crystal; space group; method; formation energy [eV atom⁻¹]; experiment
WOCl4; I4; r2SCAN, corrected for spin-orbit coupling; -1.4; formation enthalpy -1.19 eV/atom (tetragonal)
yttrium platinum antimonide (YPtSb); F-43m, No. 216; rev-vdW-DF2; -1.2; -
NaCl-type sodium bromide; -; SCAN; -1.8; formation enthalpy -361 kJ/mol, or -1.87 eV/atom (cubic, 298 K)
Rb(H2SeO3)(HSeO3); P2_12_12_1, No. 19; PBE+D3; -1.1; -
vanadyl molybdate (VMoO5); P4/n, No. 85; r2SCAN+rVV10; -2.3; -
Cs3Bi2I6Cl3; P-3m1, No. 164; r2SCAN, corrected for spin-orbit coupling; -1.3; -
BaMgF4; Cmc21; revPBE; -3.6; -
diiron arsenide (Fe2As); P4/nmm, No. 129; revTPSS; -0.1; -
HfAg; P4/nmm, No. 129; HSE06, corrected for spin-orbit coupling; -0.1; -
Pr3Ga3Ge2O10S3; P-62c, No. 190; MS2; -2.2; -
rock-salt zirconium nitride; Fm-3m, No. 225; r2SCAN-L; -1.9; formation enthalpy -365.3 kJ/mol (298.15 K)
RbBa2P5O15; Pc, No. 7; BEEF-vdW; -2.5; -
magnesium tetraboride (MgB4); Pnma, No. 62; vdW-DF2; -0.2; formation enthalpy -25.1 kcal/mol (298 K, high-temperature equilibrium)
ZrIrSn; P-62c; r2SCAN+D3; -0.9; -
C15 LaPt2; Fd-3m, No. 227; r2SCAN+D4; -1.2; -
indium fluoride (InF3); R-3c, No. 167; HSE06; -2.7; formation enthalpy -1189.9 kJ/mol (298 K)
Y5Pb3; P6_3/mcm, No. 193; HSEsol; -0.8; formation enthalpy -535.2 kJ/mol (direct isoperibol calorimetry)
A15 triniobium tin; -; revPBE+D3; -0.2; NbSn0.3333 (alloy, Pm-3n): formation enthalpy -21.59 kJ/mol (298 K, Knudsen effusion mass spectrometry at high temperature)
Ba2YInTe5; Cmc2_1, No. 36; vdW-DF3-opt2; -1.3; -
sylvite (potassium chloride); -; r2SCAN+D4; -2.3; formation enthalpy -435 kJ/mol (298 K)
AuCu3-type uranium trialuminide; -; rev-vdW-DF2; -0.1; formation enthalpy -114.3 kJ/mol
green phase BaDy2CuO5; -; r2SCAN0; -3.1; -
monoclinic CuF2; P21/c; OFR2; -1.6; formation enthalpy -542.7 kJ/mol (298 K)
B2 LaMg; -; vdW-DF-cx; -0.1; formation enthalpy -4.3 kcal/mol (298 K)
alpha-cadmium arsenide; I4_1/acd, No. 142; vdW-DF3-opt2; -0.1; formation enthalpy -41.84 kJ/mol, or -0.08673 eV/atom (tetragonal, 298 K)
A15 Zr3Au; -; LAK; -0.3; -
chalcopyrite cadmium silicon arsenide; -; LAK; -0.2; formation enthalpy -74.5 kJ/mol
molybdenum oxydichloride (MoOCl2); C2/m, No. 12; r2SCAN+D4; -1.6; formation enthalpy -126 kcal/mol (298 K)
C15 LuFe2; -; B3LYP; 0.0; -
tetragonal TlSe; I4/mcm; r2SCANh; -0.4; formation enthalpy -61.3 kJ/mol (298 K)
spinel zinc cobaltite; -; r2SCAN; -1.5; -
L12 ScRh3; -; r2SCAN; -0.6; formation enthalpy -206.8 kJ/mol, or -0.5358 eV/atom (powder, direct synthesis calorimetry)